Simulation summary

AsPRb2V [Immm], at 1.5 gigapascals | GGA-PBEsol | magnetization M: 0.41 μB per atom
MnNiO2 [P2/m] | GGA-PBEsol | magnetization M: 0.00 μB per atom
TlCr2CoO6 [C2/m] | PBE+U | magnetization M: 0.00 μB per atom
MnSb2Ti5 [I4/mcm] | GGA-PBE | magnetization M: 0.06 μB per atom
Cr2AlAs [P21], +3% biaxial strain in the (100) plane | GGA-PBE (remark: doubtful) | magnetization M: 0.29 μB per atom
Se4SnV [P3m1], -1% (0001) biaxial strain | PBE+D3(BJ) | magnetization M: 0.18 μB per atom
Nb2O8VW [C2/m], -0.8% (100) biaxial strain | revPBE (remark: not the ground state) | magnetization M: 0.19 μB per atom
CrN2Ti [P4/mmm], +3.6% [001] uniaxial strain, lateral dimensions fixed | GGA-PBEsol | magnetization M: 0.61 μB per atom
GdRh [Pm-3m], at 4 GPa | GGA-PBE | magnetization M: 3.50 μB per atom; vs experimental value: GdRh (phase not stated) at ambient pressure: saturation moment per atom 3.3 μB (4.2 K)
AlC2InMn4 [P-6m2] | r²SCAN | magnetization M: 1.22 μB per atom
ScMnCo [Imma] | WC (remark: not the ground state) | magnetization M: 0.42 μB per atom
LiMn2Te4 [Fd-3m], AFM, alternating (001) planes | GGA-PBE | magnetization M: 0.00 μB per atom
FeKO6Zr2 [Amm2] | GGA-PBEsol (remark: not the ground state) | magnetization M: 0.50 μB per atom
PdRuSi [P-62m], +2% biaxial strain in the (0001) plane | r²SCAN | magnetization M: 0.18 μB per atom
Au2VO3 [C2/c] | PBE+U | magnetization M: 0.06 μB per atom
Mn2MoRu4Zr [R-3m], -1.5% (0001) biaxial strain | GGA-PBEsol | magnetization M: 0.98 μB per atom
Co2FeMoO6 [R3] | PBE+U | magnetization M: 0.40 μB per atom
As4Mg7Mn [P-42m], with the lattice vectors of Li7MnAs4 | GGA-PBE | magnetization M: 0.14 μB per atom
Hg2Mn3O5 [I4/mmm] | GGA-PBEsol | magnetization M: 1.08 μB per atom
TiVO4 [Pmn21] | rVV10+U | magnetization M: 0.17 μB per atom
ReS3SeW [P3m1] | rev-vdW-DF2 | magnetization M: 0.04 μB per atom
Co3Fe2MnNi2 [Pmmm] | DFT-LDA | magnetization M: 1.56 μB per atom
Hg2CrO4 [I4/mmm] | WC | magnetization M: 0.14 μB per atom
CoLaMn [Imma], -1.5% (001) biaxial strain | GGA-PBE | magnetization M: 1.03 μB per atom
Mn3O12Sr4Zr [Cmmm] | r²SCAN | magnetization M: 0.15 μB per atom
Fe12GaGe11Sc2 [P-6m2] | GGA-PBE | magnetization M: 0.00 μB per atom
Co2FePt [Pmm2], uniaxial strain ∥ [010]: +0.8% | AM05 | magnetization M: 1.56 μB per atom
FePt3 [P4/mmm], +2.25% biaxial strain in the (001) plane, other dimensions held | GGA-PBEsol | magnetization M: 0.00 μB per atom; vs experimental value: unstrained Fe0.25Pt0.75 (alloy, Fm-3m): saturation moment per atom 0.94 μB (4.2 K, magnetization)
Ni5Pd3 [I4/mmm], under biaxial strain of +1% in the (001) plane, other dimensions fixed | GGA-PBE | magnetization M: 0.59 μB per atom
CrCuS2 [R3m], +2% (0001) biaxial strain | LAK | magnetization M: 0.75 μB per atom
NiO [P4/nmm], with the lattice vectors of SnO | DFT-LDA | magnetization M: 0.50 μB per atom
α-Fe | r²SCAN | magnetization M: 2.63 μB per atom; vs experimental value: saturation moment per atom 2.216 μB (extrapolated to 0 K)